crystal  symmetry  system  method  remark  result  measured
ordered CdSe0.5S0.5  No. 122  -  r2SCAN+rVV10  -  bulk modulus 58 GPa  -
triclinic perovskite BiNiO3  -  -  r2SCAN+U+rVV10  -  volume 11.6 Å³/atom  -
Ti4MoC5 (001)  No. 87  slab: large  learned potential, on a structure that it relaxed and DFT didn't  -  adsorption energy of O by a learned potential, on a structure that it relaxed and DFT didn't 0.339 eV  -
FeIr3  Pm-3m  (111) surface  RPBE  -  adsorption energy of H by RPBE -0.34 eV; adsorption energy of O by RPBE 0.51 eV; adsorption energy of H less that of O by RPBE -0.85 eV  -
Bi2TeSe2  No. 160  -  r2SCAN+rVV10  -  net moment 0.00 μB/atom  -
As2TeSe2  No. 14  -  r2SCAN+rVV10  -  density 5.20 g/cm³; cohesive energy 2.88 eV/atom  -
wurtzite CdS  No. 186  -  HSE06  -  energy of formation -0.78 eV/atom  formation enthalpy = -149.4 kJ/mol (hexagonal, 298 K)
Ba16O15Se  No. 229  -  r2SCAN0  -  volume 22.0 Å³/atom  -
Ta3O6N  No. 8  -  r²SCAN  -  density 7.89 g/cm³; energy above competing phases 9 meV/atom; cohesive energy 7.38 eV/atom  -
In7V8SbO28  C2  -  r2SCAN+U  -  density 4.95 g/cm³; energy above competing phases 44 meV/atom  -
ScSbTe3  No. 160  -  r2SCAN+rVV10  -  volume 31.3 Å³/atom  -
tetragonal BiOCl  P4/nmm  ion: Cl, by: vacancy, directions: 1  a search for hops corrected in HSE06 (with a learned potential, which alone relaxed some or all structures)  -  migration barrier for Cl by vacancies along the easiest path, by HSE06 0.614 eV  -
chalcopyrite AgAlSe2  I-42d  -  HSE06+D3  -  calculated band gap 2.44 eV  band gap = 2.55 eV
Zn2AlO2N  No. 36  -  G0W0 with the Wannier-Mott model (from r2SCAN)  with the binding by the Wannier-Mott model  calculated optical gap by G0W0 and the Bethe-Salpeter equation 3.67 eV; energy of the lowest direct exciton by G0W0 and the Bethe-Salpeter equation 3.67 eV  -
Li2ZrN2  No. 164  elements: metals  LDA  -  energy of the cheapest swap of two unlike atoms 2.99 eV  -
NdPtSi  No. 109  -  r²SCAN  -  shear modulus 43 GPa; Young's modulus 115 GPa  -
MgZnS2  Pna21  (010) surface, against: water  band alignment (HSE06, as a correction to r2SCAN+rVV10)  -  margin for making hydrogen at pH 7 by HSE06 1.10 eV; margin for making oxygen at pH 7 by HSE06 1.76 eV; limiting margin for splitting neutral water by HSE06 at the most stable face 1.10 eV  -
Bi2TeO6  No. 64  beryllium substitutional on bismuth  r2SCAN, against HSE06's band edges  -  defect's donor level, below the conduction-band bottom 1.77 eV; defect's acceptor level, above the valence-band top 1.07 eV; defect's deepest level, from the nearer band edge 1.07 eV  -
Y4N2Te2S  No. 12  -  HSE06  -  calculated band gap 1.55 eV  -
BaTe2O6  No. 63  -  HSE06+D3  -  calculated least direct gap 4.19 eV; calculated band gap with spin-orbit coupling 3.51 eV; density 6.34 g/cm³; energy above competing phases -15 meV/atom  -
Y6BiS3  No. 11  neutral yttrium monovacancy  r²SCAN  -  energy of a vacancy of the least electronegative element 1.67 eV; change of the net moment by a vacancy -0.76 μB  -
Hg12Cd11VO24  No. 12  -  r²SCAN  -  bulk modulus 76 GPa  -
Mg3Rh3Ga  No. 107  -  LDA  -  energy of formation -0.54 eV/atom  -
Zr3NbO  No. 221  -  r2SCAN+rVV10  -  energy of formation -1.15 eV/atom  -
FeGeSi30  P1  interstitial Ag  the study of a defect (r2SCAN, against HSE06's band edges)  -  defect's formation energy in mid-gap, under the growth that favours it 1.82 eV; interstitial's formation energy in mid-gap, from its element 1.82 eV  -
Ba3PbBr4F4  No. 99  -  HSE06+D3  -  energy of formation -2.98 eV/atom  -
Ag2HgSiTe4  No. 121  gap: HSE06, wavelength: 589, thickness: 500  r²SCAN  -  calculated Kane energy of the transition across the least direct gap 3.76 eV  -
BaSr2(AsO4)2  No. 166  -  r²SCAN  -  shear modulus 42 GPa; Young's modulus 108 GPa  -
InSn2Sb  No. 122  -  r2SCAN+rVV10  -  shear modulus 21 GPa; Young's modulus 54 GPa  -
HfPt2  No. 63  -  r²SCAN  -  elongation of the equilibrium shape 1; flatness of the equilibrium shape 1.21; share of the equilibrium shape on its main form of face 31.8 %; mean surface energy of the equilibrium shape 1.82 J/m²; formation energy of a 5 nm particle -0.869 eV per atom; sphericity of the equilibrium shape 0.95  -
Ba(O2)2  No. 15  -  r2SCAN+rVV10  -  volume 14.1 Å³/atom  -
Li2Sr2HfSe5  No. 12  -  r²SCAN  -  shear modulus 25 GPa; Young's modulus 63 GPa  -